| Formula | Symmetry | Functional | Result | observed |
|---|---|---|---|---|
| MnThBr6 | P-31m | r2SCAN+U+rVV10 | valence-band separation E_v1 − E_v2 within the VBM spin channel 0.00 eV | - |
| Ca3Ru2Ge4 | C2/m | r²SCAN | Ca 3d partial density of states at the Fermi level per eV per Ca atom 0.27; Ru 4d partial density of states at the Fermi level per eV per Ru atom 0.70; Ge 4s partial density of states at the Fermi level per eV per Ge atom 0.048; Ge 4p partial density of states at the Fermi level per eV per Ge atom 0.29 | - |
| L12 HfAl3 | - | r²SCAN | CIELAB lightness L* 74; a* 2; CIELAB b* -4; C* 4 | - |
| TiICl3 | P21/m | HSE06 | calculated direct band gap 2.85 eV; calculated band gap including spin-orbit coupling 2.72 eV; calculated lowest direct bandgap including spin-orbit interaction 2.79 eV | - |
| IrHCl6 | C2/m | r2SCAN+rVV10 | Ir 5d partial density of states at the Fermi level per eV per Ir atom 1.49; H 1s partial density of states at the Fermi level per eV per H atom 0.004; Cl 3p partial density of states at the Fermi level per eV per Cl atom 0.38 | - |
| Hf4IrPt3 | Pmm2 | r²SCAN | DOS at E_F with SOC 0.58 per eV per atom; atomisation energy per atom including spin-orbit effects 6.91 eV per atom | - |
| La3Pd3Ga8 | Immm | r²SCAN | minimum palladium–gallium bond distance d_min 2.58 Å; nearest-neighbour spacing d(Ga–Ga) 2.64 Å; minimum lanthanum–gallium bond distance d_min 3.17 Å | - |
| Hf4Ru5In | P4/mmm | r²SCAN | ρλ figure of merit along the worst transport axis 34.1 ×10⁻¹⁶ Ω m² | - |
| Ti4SnC2As | P-6m2 | r²SCAN | plasma frequency ω_p 3.09 eV; Fermi velocity v_F (rms) 4.19 ×10⁵ m/s; figure of merit ρ_0λ 22.3 ×10⁻¹⁶ Ω m²; ω_p,min 1.50 eV; maximum plasma frequency 3.63 eV; product of resistivity and electron mean free path along the most favourable axis 16.2 ×10⁻¹⁶ Ω m² | - |
| Pu2C3-type Yb2C3 | - | r²SCAN | ε′(633 nm) -4.0; ε″(633 nm) 13 | - |
| MnSbS3 | Pnma | HSE06 | calculated direct band gap 0.63 eV | - |
| LaAgPF | P4/nmm | r²SCAN | energy spacing of the two uppermost valence bands 0.00 eV | - |
| Nb3Ru3Ir2 | Pmmm | r²SCAN | Nb 4d partial density of states at the Fermi level per eV per Nb atom 0.51; Ru 4d partial density of states at the Fermi level per eV per Ru atom 0.61; Ir 5d partial density of states at the Fermi level per eV per Ir atom 0.44 | - |
| CaFeInO4 | Cmcm | r2SCAN+U shifted to the HSE06 gap | long-wavelength refractive index 1.93; clamped-ion dielectric permittivity ε(∞) 3.72; refractive index at 589 nm 1.99; Δn (long-wavelength limit) 0.136; optical birefringence at 589 nm 0.151; V-number 20 | - |
| Sr2Pd2Au15 | R-3m | r²SCAN | modulus of the palladium nuclear quadrupole coupling e²Qq/h 48.2 MHz; Pd NQR frequency ν_NQR (highest line) 14.5 MHz | - |
| SrAl7 | Fm-3m | r²SCAN | calculated band gap E_g 0.0 eV | - |
| LaMgPt2Si2 | P-3m1 | r²SCAN | C_abs/V of a small sphere in water (400–700 nm) 21 μm²/μm³; C_abs/V of a small sphere in water (700–1350 nm) 6.7 μm²/μm³ | - |
| Ga2BiAs | P-4m2 | r2SCAN+rVV10 | electric field gradient V_zz at Ga 0.28 ×10²¹ V/m²; η of the EFG at Ga 0.24; modulus of the gallium nuclear quadrupole coupling e²Qq/h 1.14 MHz; Ga NQR frequency ν_NQR (highest line) 0.575 MHz; electric field gradient V_zz at Bi 7.28 ×10²¹ V/m²; η of the EFG at Bi 0.00 | - |
| SrMg12 | I4/mmm | r²SCAN | formation energy 0.0 eV per atom | - |
| HfN | P63/mmc | r²SCAN | bare Drude plasma energy 5.41 eV; lowest unscreened intraband plasma energy over electric-field directions 3.73 eV; lowest plasmon energy ħω_pl 14.63 eV; onset of interband transitions 2.24 eV; solar absorptance of an opaque sample 51 %; visible light transmission (VLT) through a 10 nm film 62 % | HfN (Fm-3m): plasma energy 8.01 eV (film, 295 K, Drude-Lorentz fit to published optical spectra) |
| Ca2YPtO6 | P21/c | r²SCAN | elastic modulus c46 4.4 GPa | - |
| Y2InAs | Cmcm | r2SCAN+rVV10 | mean interband ε″ (800–2500 nm) 8.9 | - |
| SrAlF6 | Fm-3m | r²SCAN | site-resolved magnetic moment (F) 0.16 μB | - |
| Ba3NiO5 | I4/mcm | r2SCAN+U | plasma frequency ω_p 1.29 eV; Fermi velocity v_F (rms) 1.95 ×10⁵ m/s; figure of merit ρ_0λ 63.6 ×10⁻¹⁶ Ω m²; ω_p,min 0.22 eV; maximum plasma frequency 1.58 eV; product of resistivity and electron mean free path along the most favourable axis 43.0 ×10⁻¹⁶ Ω m² | - |
| Y3PtGa3 | C2/m | r²SCAN | plasma frequency ω_p 2.68 eV; Fermi velocity v_F (rms) 3.55 ×10⁵ m/s; figure of merit ρ_0λ 27.0 ×10⁻¹⁶ Ω m²; ω_p,min 1.77 eV; maximum plasma frequency 3.71 eV; product of resistivity and electron mean free path along the most favourable axis 15.3 ×10⁻¹⁶ Ω m² | - |
| Ba2InZrO6 | P4/mmm | HSE06 | calculated band gap E_g 0.0 eV | - |
| Nb2Fe3Ge | R-3m | HSE06 | calculated band gap E_g 0.0 eV | - |
| Tl6SeO12 | R-3 | r²SCAN | ε′(633 nm) 6.4; ε″(633 nm) 2.1 | - |
| C49 TiSi2 | - | r²SCAN | R at λ = 450 nm 50 %; R at λ = 550 nm 51 %; R at λ = 633 nm 53 %; R at λ = 650 nm 53 % | - |
| NbO2 | P21/c | HSE06 | calculated direct band gap 1.17 eV; calculated band gap including spin-orbit coupling 1.01 eV | NbO2 (I41/a): band gap 0.88 eV |
| CaReO4Cl·2H2O | Cmcm | r2SCAN shifted to the HSE06 gap | photon energy at which the direct absorption coefficient reaches 1 μm⁻¹ 4.93 eV; calculated absorption edge offset above E_g 0.34 eV; photon energy at which the direct absorption coefficient reaches 10 μm⁻¹ 5.71 eV; 589 nm absorption coefficient due to k-conserving transitions 0.00 per μm; ideal solar cell efficiency for a 0.5 μm thick absorber with direct absorption only 0.0 % | - |
| Y2PdAl | P4/mmm | r²SCAN | minimum yttrium–palladium bond distance d_min 3.03 Å; minimum yttrium–aluminum bond distance d_min 3.13 Å | - |